Calculated properties

According to r2SCAN meta-GGA, rhombohedral lanthanum cobaltite has a volume of 11 Å³/atom. In the lab, LaCoO3 (Pm-3m) shows a volume of 11.15 Å³/atom (diffraction).